Formula	Space group	Functional	Result	lab value
Mn2LuB6	Immm	PBEsol	full-QHA αV/3 at 300 K (PBEsol) 5.6 ppm/K; PBEsol percentage of the other modes' thermal expansion cancelled at 300 K by phonons that stiffen on expansion 3 %	-
Na2Au	Fddd	r2SCAN	total magnetic moment per atom 0.00 μB/atom	-
HfNiS2	R3m	r²SCAN+rVV10	volume 17.1 Å³/atom	-
two-layer pseudowollastonite (CaSiO3)	-	HSE06	total magnetic moment per atom 0.00 μB/atom	-
ordered Ba0.5Sr0.5Cd2	Imm2	r2SCAN	volume 30.5 Å³/atom	-
InTlPd4Na2	P4/mmm	r2SCAN	volume 17.4 Å³/atom	-
NaLa3Zn4I2	R-3m	r²SCAN, from the Fermi surface	average unscreened plasma frequency 1.15 eV	-
TaLaRa2O6	I4/m	r2SCAN	total magnetic moment per atom 0.00 μB/atom	-
guyanaite (CrO2H)	Pmn21	r²SCAN+U	maximum atomic magnetic moment μ_max 2.41 Bohr magnetons; saturation magnetisation μ_0M_s 0.00 T; energy by which FM order is favored over the best competing order -3 meV per magnetic atom	-
BeHgS2	I-42d	r2SCAN	volume 19.2 Å³/atom	-
Bi2MnTe4	R-3m	HSE06	calculated lowest direct bandgap 1.21 eV	band gap = 0.17 eV (single crystal, 30 K, infrared interband onset)
TaI2F7	C2/c	r2SCAN	electric field gradient Vzz at the I site 251.24 10²¹ V/m²; ηQ(I) 0.02; frequency of the upper ¹²⁷I NQR line 1253.8 MHz	-
La4Y2B2N7	C2/m	r²SCAN+rVV10	total magnetic moment per atom 0.00 μB/atom	-
Sn2AsSe	R-3m	anisotropic Eliashberg theory in PBEsol	anisotropic Eliashberg Tc 10.3 K	-
Sr2AlNbO6	Fm-3m	r²SCAN with independent particles and HSE06's gap	IPA optical dielectric constant 4.16; Abbe number (νd) 30.2; variation of the optical absorption onset with polarisation 0.00 eV; abs. coeff. (589 nm) 0.00 per μm	-
cubic TaNaO3	Pm-3m	HSE06	calculated lowest direct bandgap 4.55 eV	TaNaO3 (perovskite, Pnma): band gap = 4.0 eV (powder, solid-state synthesis at 850 °C)
Cu2Th3P2O4	I4/mmm	r2SCAN	ΔHf -2.73 eV atom⁻¹	-
Li2RhSi	F-43m	r2SCAN	avg. imaginary dielectric constant from band-to-band transitions (800–2500 nm) 24.8; average C_abs/V of a small sphere in water (λ = 700–1350 nm) 3.0 μm² per μm³; average C_abs/V of a small sphere in water (λ = 400–700 nm) 27.8 μm² per μm³	-
LiBaZn3As3	R3m	HSE06	calculated energy band gap 1.01 eV	-
ICl3	P-1	rev-vdW-DF2	mass per unit volume 3.22 g/cm³; energy above the convex hull of competing phases -76 meV atom⁻¹	density = 3.1 g/cm³
Na3SeF	Pm-3m	HSE06+D3	volume 16.8 Å³/atom	-
V2PbO6	P-3	G0W0 with spin-orbit coupling	calculated energy band gap 2.86 eV	V2PbO6 (Pnma): band gap = 2.6 eV
elpasolite Cs2NaYF6	Fm-3m	HSE06	ΔHf -3.46 eV atom⁻¹	-
double perovskite Ba2YSbO6	Fm-3m	evGW0	calculated energy band gap 6.45 eV	-